PBE+D4 gives InBNP (P3m1) a V/N of 14 Å³ per atom. PBEsol predicts that WSnS4 (Imma) ((001) in-plane biaxial strain of -1%) has a V/N of 22 Å³ per atom. PBEsol+U gives copper indium oxide (P3m1) (external pressure of 4 GPa) a V/N of 13 Å³ per atom. As measured, CuInO2 (R-3m) at ambient pressure has a volume of 13.60 Å³/atom (diffraction). LDA predicts that tin carbide (Imm2) has a V/N of 17 Å³ per atom. PET-MAD-S 1.6 (machine-learned potential) predicts that AlBP2 (Cm) has a V/N of 17 Å³ per atom. MACE-MPA-0+D3(BJ) (machine-learned potential) gives TiSnS3Se (P3m1) ((0001) in-plane biaxial strain of +2.4%) a V/N of 22 Å³ per atom. MACE-MPA-0 (machine-learned potential) gives HfZr2SiO8 (Pmm2) a V/N of 11 Å³ per atom. PBE predicts that strontium selenate (F-43m) has a V/N of 18 Å³ per atom. Experimentally, SrSeO4 (P21/c) has a volume of 14.52 Å³/atom (diffraction).